First-principles data

- Bi2Sb2SeTe5, neutral bismuth monovacancy (VBi) in a sheet, calculated in a cell of 20 atoms: DFT-PBEsol (remark: doubtful) vacuum work function 5.3 eV
- wurtzite BN: PET-OMat-S (machine-learned potential) volume 6 Å³ per atom; vs experiment: BN (F-43m): volume 5.91 Å³/atom (diffraction)
- WMoGeSi3 (Cm), As substituting for Ge, 25% As: DFT-PBE D(E) averaged from about 0.4 eV below to about 0.4 eV above E_F 0.182 states/eV per atom
- PtSnS2Se2, substitutional bismuth on the selenium site (BiSe) in a sheet, 12.5% Bi substitution: DFT-PBEsol thickness t measured between outermost atomic centres 3.288 angstrom, average bond length at the dopant site (3 nearest neighbors) 2.829 angstrom, ΔA_atom/A_atom 0.885 %
- trigonal Ga2AsSb(11-20) slab (P3m1), thickness t = 8.4 Å: DFT-PBE computed smallest valence-to-conduction band gap at the same k-point 1.090 eV; vs experiment: bulk GaAs0.5Sb0.5 (alloy, F-43m): band gap 0.81 eV
- tetragonal Fe2SSe (P4mm), two-dimensional structure, 3 ML: rev-vdW-DF2 (remark: doubtful) mean nearest-neighbour distance 2.194 angstrom, thickness t measured between outermost atomic centres 13.09 angstrom, average interlayer spacing 5.239 angstrom
- monoclinic MoNbS2Se2 (Pm), two-dimensional structure, 2 ML: DFT-r2SCAN D(E) averaged from about 0.2 eV below to about 0.2 eV above E_F 0.406 states/eV per atom
- hexagonal YC6 (yttrium carbide) (P6_3/mmc), neutral native carbon interstitial (C_i), supercell size: 42 atoms, chemical potential limit: C-rich: DFT-PBEsol defect formation enthalpy ΔH_f 2.6 eV